DFT results

crystal; space group; method; result; measured
monoclinic Ni₈Ge₂Si; C2/m; r²SCAN; DOS(E_F) 0.66 per eV per atom; -
TcRu; P-6m2; r²SCAN; "CIE 1976 lightness 85; a* value 0.00; b* value -2; colour coordinate C* (CIELAB) 2"; -
orthorhombic intermetallic SrYAl₆; Pmm2; r²SCAN; DOS(E_F) 0.41 per eV per atom; -
orthorhombic C₆H₄Cu₂N₂S₂; Ama2; r²SCAN+rVV10; volume 12 Å^3/atom; volume = 12.71 Å³/atom (293 K, diffraction)